With rev-vdW-DF2, we obtain for CdF2H2Hg in Cmmm a volume of 14.2 Å³/atom.

Calculations on N2OSnTi2 in I4mm with DFT (PBEsol) (remark: without LO-TO splitting) yield a highest zone-center phonon of 608 cm-1.

With hybrid DFT (HSE06), we obtain for S4SnTi in P3m1 (at 0.5 GPa) a computed smallest direct gap of 1.381 eV.

Calculations on O8SiSn3 in Cmmm (+1% uniaxial strain along [001]) with HSE06@PBE yield a computed smallest direct gap of 2.660 eV.

Calculations on SrCaIrO4 in I4mm with RPBE yield a magnetic moment of 0.06 μB/atom.

Calculations on dicalcium stannate in Pbam (-1% uniaxial strain along [001]) with DFT (PBE) yield a longest distance from Sn to its first shell of neighbours of 2.162 Å and a mean transverse strain of 0.264 %.

Calculations on GeRu in Pm-3m (+1.2% uniaxial strain along [001]) with DFT (PBEsol) (remark: without LO-TO splitting) yield a highest zone-center phonon of 168 cm-1.

Calculations on Ge2O6Sn in C2 (-1% biaxial strain in the (010) plane) with DFT (PBEsol) yield a lattice constant a of 9.005 Å, a lattice constant b of 4.966 Å, a lattice constant c of 5.821 Å, a density of 4.592 g/cm³, a longest distance from O to its first shell of neighbours of 1.950 Å and a strain normal to the (010) plane of 0.600 %.

Calculations on AgAuPd6Sn4 in C2/m (-2% biaxial strain in the (001) plane) with DFT (PBEsol) yield a volume of 16.8 Å³/atom.

With PET-MAD-S 1.6 (machine-learned potential), we obtain for W8SiCN6 in Fmm2 (-1% uniaxial strain along [100]) a volume of 10.8 Å³/atom.

With PET-MAD-S 1.6 (machine-learned potential), we obtain for CdSiZn in P-6m2 a bulk modulus of 61 GPa.

With HSE06@PBE, we obtain for SSe3Sn2 in P-3m1 (+1% uniaxial strain along [1-100]) a computed smallest direct gap of 1.469 eV.

Calculations on GeO4Si in P2_1/c with DFT (r2SCAN) yield a static dielectric constant of 17.4.

With DFT (r2SCAN), we obtain for CdZnSe2 in P3m1 a volume of 25.6 Å³/atom.

Calculations on MoO6W in P4mm with PET-MAD-S 1.6 (machine-learned potential) yield a volume of 14.1 Å³/atom.

Calculations on tetragonal lead(II) titanate in P4mm with DFT (r2SCAN) yield a volume of 13.2 Å³/atom. In the lab, PbTiO3 (P4mm) shows a volume of 12.62 Å³/atom (298 K, diffraction).

Calculations on CrS2Se2W in P3m1 with DFT (r2SCAN) (remark: doubtful: the gap is so narrow that the bands may be crossed or inverted) yield a computed smallest direct gap of 0.590 eV.

Calculations on SiSn7 in P3m1 (-0.75% biaxial strain in the (10-10) plane) with PBE0 (remark: doubtful: the step to a band edge, which was taken from another method's bands, may not hold here) yield a computed band gap of 0.52 eV.

With DFT (PBE), we obtain for Ca3Cu2O6Zn in P2/m (on the lattice of Ca3CdCu2O6) a density of states within about 0.4 eV of the Fermi level of 0.162 states/eV per atom.

With GLLB-SC, we obtain for BiS3Sb in C2 a hole mass (harmonic mean over directions) of 0.685 m_e.

With DFT (LDA), we obtain for Fe2CoNi in Cm a density of states within about 0.2 eV of the Fermi level of 0.997 states/eV per atom, a mean Fermi velocity of 2.433 10⁵ m/s, a spin polarisation near the Fermi level of -56.37 % and a largest spin moment on one atom of 2.536 μB.

With DFT (LDA), we obtain for Hg4SSeTe2 in P-42m a volume of 29.0 Å³/atom.

Calculations on a 2D slab of SeTeW with DFT (r2SCAN) yield a formation energy of -0.30 eV/atom.

Calculations on Ag3Au7Bi3Sn2 in P3m1 (at 4.5 GPa) with optB88-vdW yield a computed band gap of 0.00 eV.

With PW91, we obtain for AgInOS in P3m1 a computed band gap of 0.00 eV.

Calculations on 4H-carborundum in P6_3mc with PET-OMAD-S (machine-learned potential) yield a volume of 10.4 Å³/atom. In experiments on SiC (R3m), the volume is 10.33 Å³/atom (diffraction).

With DFT (LDA), we obtain for HfO9Sr3TiZr in Amm2 (+1.5% biaxial strain in the (100) plane, other dimensions held) a computed band gap of 2.49 eV.

With PET-MAD-S 1.6 (machine-learned potential), we obtain for diindium monoxide in Pn-3m a volume of 20.6 Å³/atom.

With DFT (PBE), we obtain for K2NiF4-type MnO4Sr2 (remark: doubtful) a density of states within about 0.2 eV of the Fermi level of 0.073 states/eV per atom and a spin polarisation near the Fermi level of 99.94 %.

With DFT (LDA), we obtain for germanium(II) sulfide in R3m a computed band gap of 0.48 eV. Experimentally, GeS (Pnma) has a band gap of 1.8 eV (300 K).

Calculations on CuMnSb in I-4m2 (+1% uniaxial strain along [001]) with DFT (PBEsol) yield a lattice constant a of 4.228 Å, a lattice constant c of 5.998 Å, a density of 7.442 g/cm³, a mean distance to the nearest neighbour of 2.592 Å, a shortest distance from Sb to its first shell of neighbours of 2.592 Å and a longest distance from Sb to its first shell of neighbours of 2.592 Å.

Calculations on Li2TaNbO6 in R3 (at 6 GPa) with DFT (r2SCAN) yield a hole mass (harmonic mean over directions) of 2.259 m_e.